Calculated properties

crystal, symmetry, system, experimental value, method, remark, result
V2CrTiO8, No. 12, -, -, SevenNet-0 (machine-learned potential), -, GH 36.47 GPa; E_VRH 95.17 GPa; maximum phonon frequency at Γ (simulation cell) 814.2 cm⁻¹; Poisson's ratio (Voigt–Reuss–Hill average) 0.305; aggregate compressional wave velocity VP 5.951 km s⁻¹; shear sound speed (polycrystalline) 3.155 km s⁻¹
AlGaPSb, No. 160, "O-on-P substitution, 1 in 7", -, DFT-PBEsol, -, lattice parameter along the a axis 4.156 Å; unit cell dimension c 19.81 Å; mean distance between the dopant and its 4 nearest neighbours 2.570 Å; atomic volume change ΔΩ/Ω0 0.825 %
Cd2SSe, No. 186, "(10-10) surface plane, 3.7 Å film", -, DFT (r2SCAN), -, VBM depth below vacuum 5.8 eV
NaGaSe2, I4/mcm, "(101) surface, 9.9 Å film", -, DFT-PBE, -, E_surf 0.4 J/m^2
Ga3Al5PAs7, No. 8, -, -, revPBE, -, volume 24 A^3/atom
Ta2O5 (tantalum pentoxide), No. 65, "N-on-O substitution (site 3 of 3), 10% N", undoped Ta2O5 (phase not stated): band gap 4.0 eV, HSE06@PBE, doubtful, calculated largest energy gap near the Fermi level 2.416 eV
MoWS4, No. 8, "sheet, 2 layers", -, PET-OMat-S+D3(BJ) (machine-learned potential), -, cleaving energy 0.5 J/m^2
InCdSc6, No. 187, "Al-on-In substitution, 1 in 6", -, DFT-PBEsol, -, energy of substitution 0.2 eV
ZrHf4N5, No. 71, "(010) surface plane, 6.8 Å film", -, PET-OMat-S (machine-learned potential), -, E_surf 1.1 J/m^2
Zn2PBr, No. 156, "sheet, 2 layers", -, PBEsol+D3(BJ), -, calculated band gap 0.3 eV
SnO2 (tin dioxide), No. 87, "(100) surface plane, 5.3 Å film", -, DFT-PBEsol, -, E_surf 1.0 J/m^2
Al3Ru2, No. 139, "(001) surface plane, 14.3 Å film", -, DFT-PBEsol, -, mean distance to the closest neighbouring atom 2.518 Å; slab thickness between the outermost nuclei 12.49 Å; minimum nearest-neighbour distance 2.467 Å
AlTa6SiC4, No. 187, "neutral Ta vacancy (site 3 of 3), 48-atom cell, from the pure elements", -, DFT-PBEsol, -, defect formation enthalpy ΔHf 4.6 eV
C (carbon), No. 227, "(111) surface plane, 10.3 Å film, hydrogen-capped", -, HSE06@PBE, -, VBM depth below vacuum 4.1 eV
MnP-type NiSi, Pnma, -, "a = 5.18, b = 3.34, c = 5.62 Å (diffraction, on the paper's own axes), density 5.92 g/cm³ (orthorhombic, theoretical density)", DFT-PBEsol, -, lattice parameter along the a axis 5.080 Å; lattice constant b 3.378 Å; unit cell dimension c 5.504 Å; crystal density 6.103 g/cm^3; mean distance to the closest neighbouring atom 2.264 Å; minimum nearest-neighbour distance 2.264 Å
Al3As2Sb, I-4m2, "(100) surface, 4.2 Å film", -, DFT-PBE, -, E_surf 0.5 J/m^2
zinc-blende aluminum phosphide, -, "(110) surface plane, 11.7 Å film", bulk AlP (F-43m): band gap 2.45 eV (300 K), HSE06@PBE, -, calculated band gap 2.0 eV
Na4Ta2NbBiO12, I4/mmm, -, -, DFT-PBE, -, crystal density 6.041 g/cm^3; mean distance to the closest neighbouring atom 2.139 Å; lattice parameter along the a axis 5.687 Å; unit cell dimension c 16.11 Å; average distance between Nb and its 6 nearest neighbours 1.974 Å; average distance between Bi and its 6 nearest neighbours 2.076 Å
MnP-type tungsten phosphide, No. 62, "(001) surface plane, 9.3 Å film", -, DFT-PBE, -, vacuum work function 4.9 eV
W2S3Se, No. 156, -, -, hybrid DFT (HSE06), -, calculated largest energy gap near the Fermi level 1.342 eV; calculated HOMO-LUMO energy gap ΔEHL 1.342 eV
HfZrO4 (HZO), No. 4, "(001) surface plane, 15.8 Å film", -, DFT-PBE, -, E_surf 2.0 J/m^2
GeSi5, No. 44, "(100) surface plane, 5.8 Å film, hydrogen-capped", -, DFT (LDA), -, conduction band minimum below the vacuum level 3.6 eV
AlInO3, No. 161, -, -, DFT-PBEsol, -, GH 101.7 GPa; E_VRH 257.6 GPa; stiffness matrix element C11 376.3 GPa; stiffness matrix element C12 157.2 GPa; stiffness matrix element C13 95.97 GPa
NiAs-type SnIr, -, -, -, DFT-PBEsol, doubtful: it includes the strain energy of another functional's geometry, formation energy per atom -0.2 eV per atom